We ran PBE on a sheet of TaS2 (+2.4% biaxial strain in its plane) and found that its electronic DOS in a window of about ±0.2 eV centered on the Fermi energy is 0.795 states/eV per atom, its energy relative to the unstrained structure is 18.49 meV atom⁻¹ and its avg. in-plane σ_2D (tension > 0) is 3.592 N/m.
We ran PBEsol on ZrTi2N3 [Immm, no. 71] and found that its electronic DOS in a window of about ±0.2 eV centered on the Fermi energy is 0.424 states/eV per atom.
When Ti2PtPdSi4 [Pm, no. 6] (at 10 GPa) is calculated with r2SCAN, the electronic DOS in a window of about ±0.2 eV centered on the Fermi energy is 0.343 states/eV per atom.
When L10 NiFe [P4/mmm, no. 123] is calculated with PW91, the electronic DOS in a window of about ±0.2 eV centered on the Fermi energy is 0.640 states/eV per atom, the average Fermi velocity is 4.646 10⁵ m/s, the spin polarisation near the Fermi level is -41.39 % and the maximum spin magnetic moment on a single atom is 2.612 μB. As measured, Fe0.5Ni0.5 (alloy, Fm-3m) has an ordered moment of 2.54 μB (single crystal, for Fe, 300 K, disordered, neutron scattering).
We ran PBE on Sb3Ga2P5 [R3m] and found that its electronic DOS in a window of about ±0.2 eV centered on the Fermi energy is 0.275 states/eV per atom.
When Li3Zr2Ir3B [R3m, no. 160] is calculated with PBEsol, the electronic DOS in a window of about ±0.2 eV centered on the Fermi energy is 0.585 states/eV per atom.
We ran r2SCAN on Ti2SiGe [Pmmm] (+0.8% uniaxial strain along [100]) and found that its electronic DOS in a window of about ±0.2 eV centered on the Fermi energy is 0.517 states/eV per atom.
We ran r2SCAN on MnCoPd2 [Pmmm, no. 47] (+2.4% biaxial strain in the (100) plane) and found that its electronic DOS in a window of about ±0.2 eV centered on the Fermi energy is 0.720 states/eV per atom, its average Fermi velocity is 3.819 10⁵ m/s, its spin polarisation near the Fermi level is -62.21 % and its maximum spin magnetic moment on a single atom is 4.058 μB.
We ran LAK on Ag2NiSn [F-43m, no. 216] (-1% uniaxial strain along [001]) and found that its electronic DOS in a window of about ±0.2 eV centered on the Fermi energy is 0.377 states/eV per atom and its average Fermi velocity is 8.930 10⁵ m/s.
When TiWRu2 [P4/mmm, no. 123] is calculated with r²SCAN+SOC, the electronic DOS in a window of about ±0.2 eV centered on the Fermi energy is 0.661 states/eV per atom and the average Fermi velocity is 4.670 10⁵ m/s.
When Li2BiNbS6 [R3, no. 146] (on the lattice of Li2TaNbS6) is calculated with PBE, the electronic DOS in a window of about ±0.2 eV centered on the Fermi energy is 0.566 states/eV per atom.
When B2 AlRu (-3% uniaxial strain along [111]) is calculated with LDA, the electronic DOS in a window of about ±0.2 eV centered on the Fermi energy is 0.734 states/eV per atom, the average Fermi velocity is 5.890 10⁵ m/s, the energy relative to the unstrained structure is 13.80 meV atom⁻¹ and the uniaxial stress (tension positive) is -12.08 GPa.
When Y4BiAsO4 [C2/m] (-4.5% uniaxial strain along [010], other dimensions held) is calculated with PBEsol, the electronic DOS in a window of about ±0.2 eV centered on the Fermi energy is 0.125 states/eV per atom, the energy relative to the unstrained structure is 18.97 meV atom⁻¹ and the uniaxial stress (tension positive) is -7.049 GPa.
We ran PBEsol on iron platinum (FePt) [R-3m, no. 166] and found that its electronic DOS in a window of about ±0.2 eV centered on the Fermi energy is 0.836 states/eV per atom, its average Fermi velocity is 4.118 10⁵ m/s, its spin polarisation near the Fermi level is -54.90 % and its maximum spin magnetic moment on a single atom is 2.936 μB. Experimentally, FePt (P4/mmm) has an ordered moment of 2.8 μB (for Fe).
When AuSb2 [Fm-3m] is calculated with revPBE+D3(BJ) (remark: doubtful), the electronic DOS in a window of about ±0.2 eV centered on the Fermi energy is 0.329 states/eV per atom and the average Fermi velocity is 11.08 10⁵ m/s.
When PbZnTe2 [R-3m, no. 166] (on the lattice of CdZnTe2) is calculated with WC, the electronic DOS in a window of about ±0.2 eV centered on the Fermi energy is 0.230 states/eV per atom and the average Fermi velocity is 6.559 10⁵ m/s.